First-principles data

| formula | symmetry | theory | E_form [eV atom⁻¹] | lab value |
|---|---|---|---|---|
| hexagonal NaRaSb | P-62m | r2SCAN+rVV10 | -0.98 | - |
| orthorhombic Ca3MgSn2 | Ibam | r2SCAN | -0.63 | - |
| monoclinic BaMg9Ag3 | C2/m | r2SCAN | -0.12 | - |
| monoclinic RbTiTe2 | C2/c | r2SCAN+rVV10 | -1.03 | - |
| tetragonal Ba2Pd3GaSn4 | P-4m2 | r2SCAN | -0.69 | - |
| tetragonal Hf2Al3 | P4/m | r2SCAN | -0.44 | - |
| monoclinic BaSb2Se4 | P2_1/c | r2SCAN+rVV10 | -0.94 | - |
| orthorhombic CuMg14VO16 | Pmmm | r2SCAN+U | -2.84 | - |
| tetragonal Sr2CaMg3Sn4 | P-4m2 | r2SCAN | -0.52 | - |
| tetragonal Zr2PdGe2 | P4/mbm | r2SCAN | -0.83 | - |
| RbNbI6 | C2/c | r2SCAN+rVV10 | -0.83 | - |
| Hf4Ta2Zn3C3 | C2/c | r2SCAN | -0.60 | - |
| triclinic RbCoAsF6 | P1 | r2SCAN+U | -2.40 | - |
| hexagonal CeReH9 | P6_3/mmc | r2SCAN | -0.25 | - |
| monoclinic La3Au4Ge2 | C2/m | r2SCAN | -0.94 | - |
| Au4GeBi5 | C2/m | r2SCAN+rVV10 | 0.10 | - |
| cubic BaMg3Pt | Pm-3m | r2SCAN | -0.48 | - |
| tetragonal Sr4SnSe5 | I4 | r2SCAN+rVV10 | -1.99 | - |
| K6CrP4 | P63mc | r2SCAN+rVV10 | -0.45 | - |
| tetragonal YSn3 | I4/mmm | r2SCAN | -0.37 | YSn3 (Pm-3m): formation enthalpy = -209.2 kJ/mol (calorimetry) |
| orthorhombic Ba2Ag5Zn5 | Amm2 | r2SCAN | -0.23 | - |
| orthorhombic TiO | Pmm2 | r2SCAN+U | -2.55 | TiO (phase not stated): formation enthalpy = -520 kJ/mol |
| orthorhombic K2PbI4 | Cmmm | r2SCAN+rVV10 | -1.27 | - |
| orthorhombic Co2FeO4 | Imma | r2SCAN+U | -1.43 | - |